Formula, Space group, Case, Functional, Remark, Result, expt.
tetragonal IrCo, "I4₁/amd, No. 141", "neutral Ir-site vacancy, 36-site supercell", r2SCAN, doubtful, net spin moment of the cell 36.54 μB, -
cubic spinel Zn₂GeO₄, -, -, SevenNet-l3i5 (machine-learned potential), -, volume 10.8 Å³/atom, Zn2GeO4 (R-3): volume = 13.41 Å³/atom (diffraction)